First-principles data

Within DSH, monoclinic C5H4Br2OS2 (space group C2/c) (pressurized to 4 GPa) is found to have a calculated band gap of 3.84 eV.
wurtzite GaP (space group P63mc) was studied in LMBJ, where its calculated smallest direct gap equals 2.244 eV. In the lab, GaP (P63mc) shows a band gap of 2.19 eV (nanostructure, film, 10 K, photoluminescence excitation).